First-principles data

La2PdCuGe2 [P-6m2, hexagonal] (+2.4% [1-100] uniaxial strain) was studied in DFT (r2SCAN) (remark: without LO-TO splitting), where its highest optical phonon frequency at Γ equals 219 cm^-1.
InN [F-43m] was studied in PBEsol+D3(BJ), where its calculated band gap equals 0.00 eV. As measured, it has a band gap of 0.61 eV (zincblende, direct).
Within PBEsol+D3(BJ)+U, C2HgN2S2 [P21/c, monoclinic] is found to have a calculated band gap of 2.33 eV.
Within Stillinger-Weber (force field), ordered Zn0.5Cd0.5S0.25Se0.5Te0.25 [Amm2, orthorhombic] (remark: without LO-TO splitting) is found to have a highest optical phonon frequency at Γ of 403 cm^-1.
Within r2SCAN-L, Mo5Al [Cmmm] (on the lattice of Nb5Al) is found to have a calculated band gap of 0.00 eV.
Within PET-MAD-S 1.6 (machine-learned potential), zincblende magnesium selenide (-1.5% equibiaxial strain in (110)) is found to have an isotropic average of the lattice thermal conductivity tensor at 300 K of 23.90 W/mK and an average κ_L at 300 K (isotopically pure) of 26.31 W/mK.
Nb4SnC2P [P-6m2, hexagonal] (constrained to the Nb4GaC2P lattice) was studied in HISS, where its calculated band gap equals 0.00 eV.
LiAg3TiSe2S2 [Cmm2, orthorhombic] was studied in DFT (r2SCAN) (remark: doubtful: the cell and its end members may not have kept one structure), where its alloy formation enthalpy from the P-43m parent compounds LiAg3TiSe4 and LiAg3TiS4 equals -0.847 meV atom⁻¹.
Sc8S5O7 [C2, monoclinic] was studied in DFT-PBEsol, where its calculated band gap equals 1.49 eV.
BaIrBr6 [R-3m] was studied in DFT (r2SCAN), where its electronic density of states near the Fermi level (within about 0.2 eV) equals 0.811 states/eV per atom.
Within DFT (LDA), FeNiF6 [R-3, rhombohedral] is found to have an electronic density of states near the Fermi level (within about 0.2 eV) of 0.802 states/eV per atom, a spin polarization near the Fermi level of 96.89 % and a largest local magnetic moment (spin contribution) of 3.398 Bohr magnetons.
La4SnPb3O4 [I4mm] was studied in DFT (r2SCAN), where its highest Γ-point phonon frequency of the simulation cell equals 498.6 cm^-1 and its alloy formation enthalpy from the P4/nmm parent compounds LaSnO and LaPbO equals 1.888 meV atom⁻¹.
Pd2In [Fd-3m, cubic] was studied in MACE-MPA-0 (machine-learned potential), where its compression modulus equals 104 GPa.
chalcopyrite copper gallium disulfide [I-42d, tetragonal] was studied in evGW0@PBEsol, where its calculated direct gap E_g,dir equals 1.884 eV. Measurements on it find a band gap of 2.43 eV.
Within HISS+SOC, Na2HgSiS4 [I-42m, tetragonal] (constrained to the Ag2HgSiS4 lattice) is found to have a calculated direct gap E_g,dir of 3.524 eV.
Ta2NbRu6Pt3 [C2/m, monoclinic] (under 6 GPa) was studied in hybrid DFT (HSE06), where its electronic density of states near the Fermi level (within about 0.4 eV) equals 0.462 states/eV per atom.
ZrTi2CuIn2 [I4/mmm, tetragonal] was studied in hybrid DFT (HSE06), where its electronic density of states near the Fermi level (within about 0.4 eV) equals 0.620 states/eV per atom.
C2F6O3 [P-1, triclinic] (under 4.5 GPa) was studied in HSE06+D3(BJ) (remark: without LO-TO splitting), where its highest optical phonon frequency at Γ equals 1347 cm^-1.
Sb2O3 (diantimony trioxide) [P21/c, monoclinic] (-2.4% equibiaxial strain in (010)) was studied in GW (G0W0@HSE06), where its calculated direct gap E_g,dir equals 3.911 eV. When unstrained Sb2O3 (orthorhombic, Pccn) is measured, the optical gap is 3.3 eV.
LiTlTiF6 [P312, trigonal] was studied in DFT-PBEsol, where its E_form equals -3.00 eV/atom.
Zn6S5Te [Cm, monoclinic] (-1% [010] uniaxial strain) was studied in PET-OMat-S (machine-learned potential), where its cell volume per atom equals 21.6 A^3/atom.
Within rVV10, 3R-tungsten(IV) selenide [R3m, rhombohedral] is found to have a lowest zone-center optical phonon frequency (negative if imaginary) of 164.0 cm^-1, an isotropic average of the lattice thermal conductivity tensor at 300 K of 30.68 W/mK, a κ_L perpendicular to c at 300 K of 44.63 W/mK, a lattice thermal conductivity in the c direction at 300 K of 2.781 W/mK and an average κ_L at 300 K (isotopically pure) of 32.70 W/mK. Experimentally, WSe2 (P63/mmc) has a thermal conductivity of 2.45 W/(m K) (along c, 295 K, time-domain thermoreflectance). Experimentally, WSe2 (phase not stated) has a thermal conductivity of 0.05 W/(m K) (along c, record low value, not typical of bulk crystal) and a thermal conductivity of 40 W/(m K) (in the basal plane, 298 K, two-dimensional sample).
Within evGW0@r2SCAN, Cu2CdSiS2Se2 [Fmm2, orthorhombic] is found to have a calculated band gap of 1.40 eV.
Within DFT (LDA), Cs3K2AgSb2 [R-3m, rhombohedral] (-4.5% equibiaxial strain in (0001)) is found to have an energy relative to the unstrained structure of 25.51 meV atom⁻¹ and a mean biaxial stress (tension positive) of -2.595 GPa.